optB86b-vdW run on Ti2Zr2GeSi [P4mm, no. 99], neutral antisite silicon on the germanium sublattice, 24-atom host supercell finished: electronic DOS in a window of about ±0.4 eV centered on the Fermi energy = 0.850 states/eV per atom
hybrid DFT (HSE06) run on In2PAs [Pmc21], (010) surface, 14.6 Å film finished: ionization potential = 5.28 eV
HSE12s run on Sr3Cu2AgZn3 [P-62c] finished: calculated E_g = 0.00 eV
DFT (r2SCAN) run on InCuHfSe3 [P21/m] (remark: doubtful) finished: electron effective mass m* = 0.75 m₀
DFT-PBEsol run on praseodymium cuprate [I4/mmm, no. 139] finished: unit-cell parameter a = 3.907 Å, c lattice constant = 11.71 Å, mass per unit volume = 7.604 g/cm^3, mean NN distance = 2.157 Å, separation of the closest pair of atoms = 1.954 Å; vs lab value: a = 3.962, c = 12.214 Å (diffraction)
SG4 run on Ti2NiAs [P21/m], (010) surface, 5.4 Å film finished: E_vac − E_F = 3.69 eV
DFT-PBEsol run on TaZrN3 [Pnma, no. 62], germanium-on-tantalum substitution, 1 of 8 replaced finished: net spin magnetisation per cell = 0.953 μB, highest spin magnetic moment among all atomic sites = 0.417 μB
DFT-PBEsol run on AuLaAs [P3m1, no. 156], neutral carbon interstitial defect, 27-atom host supercell, chemical potentials taken from the elemental phases finished: formation energy = 2.36 eV